DFT results

HSE06 gives δ-Pd2Al3 (P-3m1) (remark: without LO-TO splitting) an ω_max(Γ) of 334 cm⁻¹.
PBEsol predicts that RaMgPH (P3m1) (remark: without LO-TO splitting) has an ω_max(Γ) of 938 cm⁻¹.
PET-OMAD-S (machine-learned potential) predicts that tetragonal Zr3Ti2Zn (P4/mmm) (remark: without LO-TO splitting) has an ω_max(Γ) of 211 cm⁻¹.
PBEsol predicts that rhombohedral LuLiSSe (R-3m) (remark: without LO-TO splitting) has an ω_max(Γ) of 332 cm⁻¹.
LDA gives tetragonal Al4PBiSb2 (P-4m2) (remark: without LO-TO splitting) an ω_max(Γ) of 374 cm⁻¹.
r2SCAN predicts that orthorhombic Cd4MgSe2Te3 (Imm2) (remark: without LO-TO splitting) has an ω_max(Γ) of 281 cm⁻¹.
HSE12s predicts that trigonal GaAl3N3As (P3m1) (remark: without LO-TO splitting) has an ω_max(Γ) of 748 cm⁻¹.
r2SCAN+D3(BJ) predicts that tetragonal Sr3Sc2Li2O5Se2 (I4/mmm) (remark: without LO-TO splitting) has an ω_max(Γ) of 768 cm⁻¹.
r2SCAN predicts that rock-salt SrO (Fm-3m) (+1.6% (001) biaxial strain, out-of-plane dimension fixed) (remark: without LO-TO splitting) has an ω_max(Γ) of 219 cm⁻¹. Experiment gives unstrained SrO (Fm-3m) a highest zone-centre phonon of 224.2 cm⁻¹ (TO mode).
HISS predicts that inverse Heusler Fe2CoSi (+0.75% biaxial strain parallel to (001)) (remark: doubtful: the run may have ended in a false, metastable or unconverged electronic or spin state; without LO-TO splitting) has an ω_max(Γ) of 308 cm⁻¹.
GFN1-xTB (tight binding) predicts that trigonal InAl3P3As (P3m1) (remark: without LO-TO splitting) has an ω_max(Γ) of 418 cm⁻¹.
PET-OMAD-S (machine-learned potential) predicts that orthorhombic MgZn3S2Te2 (Amm2) (remark: without LO-TO splitting) has an ω_max(Γ) of 334 cm⁻¹.
MACE-MPA-0 (machine-learned potential) predicts that YLaIrZn (F-43m) (remark: without LO-TO splitting) has an ω_max(Γ) of 124 cm⁻¹.
rVV10 gives 2H-GaS (remark: without LO-TO splitting) an ω_max(Γ) of 343 cm⁻¹. In experiments on it, the highest zone-centre phonon is 359 cm⁻¹ (layered hexagonal, Raman spectroscopy).
PBEsol gives CdZn3S3Se (R3m) (+3% shear strain between [0001] and [11-20]) (remark: without LO-TO splitting) an ω_max(Γ) of 335 cm⁻¹.
r2SCAN gives tetragonal NaZn2GaO4 (I-42m) (remark: without LO-TO splitting) an ω_max(Γ) of 653 cm⁻¹.